Computed values

Compound, Space group, Case, Functional, Remark, Result, observed
Nb₂CaO₆, "C2/m, #12", -, hybrid DFT (HSE06), -, calculated band gap 5.27 eV, -
Bi₂InAu₂, "P6₃/mmc, #194", at p = 8 GPa, BLYP, -, DOS near E_F (about ±0.2 eV) 0.331 states/eV per atom, -
SnKAs, "P6₃mc, #186", (101̄0)-plane biaxial strain: -1%, DFT (r2SCAN), -, lattice constant c 12.68 Å; density 4.126 g/cm^3; nearest-neighbor distance averaged over all atoms 2.908 Å; smallest first-neighbour distance of tin 2.719 Å; distance from Sn to its farthest first-shell neighbor 2.733 Å; strain perpendicular to the (101̄0) plane 0.573 %, "unstrained SnKAs (P63mc): a = 4.1, c = 12.824 Å (298 K, powder XRD)"
AlB2-type MnB₂, -, under +3.38% shear between [11̄00] and [0001], HISS, -, total magnetic moment per atom 0.00 μB per atom, "unstrained MnB2 (AlB2 type, P6/mmm): saturation moment per atom 0.0833 μB (bulk magnetic measurements)"
PtCo₃Mn₄, "P4/mmm, #123", -, PET-OMat-S (machine-learned potential), -, B_0 204 GPa, -
NiCa₂N₂, "C2/m, #12", [010] axis strained uniaxially by +0.5%, DFT (r2SCAN), -, V/N 15.1 Å^3/atom, "unstrained NiCa2N2 (I4/mmm): volume 15.56 Å³/atom (297 K, diffraction)"
VTiS₄, "P3̄m1, #164", -, MS-B86bl, doubtful: it includes the strain energy of another functional's geometry, enthalpy of formation -1.01 eV atom⁻¹, -
Pd₇Fe₂, "P3̄1m, #162", -, MACE-MPA-0 (machine-learned potential), -, B_0 161 GPa, -